{"compound": "CuAu-ordered Ga2SbAs", "space_group": "P-4m2", "system": "-0.8% biaxial strain in the (110) plane", "method": "SCAN", "energy relative to the unstrained cell [meV/atom]": 0.912, "mean in-plane stress, positive in tension [GPa]": -0.944}
{"compound": "Nb4Ti4C5", "space_group": "Cm, #8", "system": "+3.6% biaxial strain in the (001) plane, other dimensions held", "method": "DFT-PBEsol", "density of states within about 0.4 eV of the Fermi level [states/eV per atom]": 0.513, "energy relative to the unstrained cell [meV/atom]": 44.47, "mean in-plane stress, positive in tension [GPa]": 14.62}
{"compound": "rhombohedral Al4C3", "system": "+1% uniaxial strain along [0001]", "method": "DFT-PBEsol", "volume [Å³ per atom]": 12, "expt.": "unstrained Al4C3 (R-3m): volume 11.42 Å³/atom (diffraction)"}
{"compound": "SnTi2Pb3O9", "space_group": "P4mm, #99", "system": "+2% biaxial strain in the (100) plane", "method": "DFT-PBEsol", "energy relative to the unstrained cell [meV/atom]": 4.778, "mean in-plane stress, positive in tension [GPa]": 3.063}
{"compound": "Sn3HfTe8", "space_group": "R-3m, #166", "method": "DFT-PBE", "energy of formation [eV per atom]": -0.2}
{"compound": "trigonal Te", "system": "-1% uniaxial strain along [11-20]", "method": "PBE+D3(BJ)", "remark": "without LO-TO splitting", "top optical phonon [cm⁻¹]": 127, "expt.": "unstrained Te (crystalline tellurium (helical chains), P3121): highest zone-centre phonon 144 cm⁻¹ (Raman spectroscopy)"}
{"compound": "MnCsI3", "space_group": "P63/mmc, #194", "method": "DFT-PBE", "volume [Å³ per atom]": 42, "expt.": "volume 40.42 Å³/atom (diffraction)"}
{"compound": "MnN", "space_group": "P63mc, #186", "method": "DFT-PBEsol", "net moment [μB per atom]": 0.6}
{"compound": "VAuBa2O6", "space_group": "I4/mmm, #139", "method": "PBE+U", "lattice constant a [Å]": 5.901, "lattice constant c [Å]": 7.986}
{"compound": "Ni2RuCoGe4", "space_group": "Pm, #6", "method": "SevenNet-0 (machine-learned potential)", "remark": "doubtful: it relaxed to a cell whose proportions differ from the given one's by over 8%", "volume [Å³ per atom]": 14}
{"compound": "Al2In2P3Sb", "space_group": "Amm2, #38", "system": "Imm2 order", "method": "rev-vdW-DF2", "energy relative to the Cmm2 order [meV/atom]": 8.865}
{"compound": "C3Si5", "space_group": "Amm2", "method": "PET-MAD-S 1.6 (machine-learned potential)", "remark": "doubtful: it relaxed to a cell whose proportions differ from the given one's by over 8%", "energy of formation [eV per atom]": 0.5}
{"compound": "Ga2NP", "space_group": "P3m1, #156", "method": "DFT (LDA)", "remark": "doubtful: it includes the strain energy of another functional's geometry", "energy of formation [eV per atom]": -0.4}
{"compound": "TiSi3O8", "space_group": "Cmmm, #65", "system": "-0.8% biaxial strain in the (100) plane", "method": "DFT-PBEsol", "remark": "doubtful", "mean electron mass [electron masses]": 1.78}
{"compound": "MoW2O9", "space_group": "P4/mmm, #123", "system": "at 8 GPa", "method": "DFT-PBEsol", "volume [Å³ per atom]": 13}
{"compound": "cubic perovskite TiBaO3", "method": "PET-OMAD-S (machine-learned potential)", "bulk modulus [GPa]": 171, "expt.": "bulk modulus 200 GPa (cubic perovskite)"}